Computed values

* InAlO3 (R3c), (11-20) surface, 7.7 Å film: GW (G0W0@r2SCAN) calculated smallest direct gap 4.184 eV
* Pb5STe4 (C2/m), (0 1 0)-oriented surface, slab thickness = 4.5 Å: BEEF-vdW calculated smallest direct gap 1.130 eV
* SrSiV2O8 (P-3), (10-10)-oriented surface, slab thickness = 9.2 Å: HSE06 calculated smallest direct gap 4.544 eV
* In4GaAs5 (I-4m2), (1 0 0)-oriented surface, slab thickness = 6.4 Å: r2SCAN calculated smallest direct gap 1.002 eV [experiment: In0.8Ga0.2As (alloy, zinc blende, F-43m): band gap 0.56 eV (film, 77 K, photoluminescence)]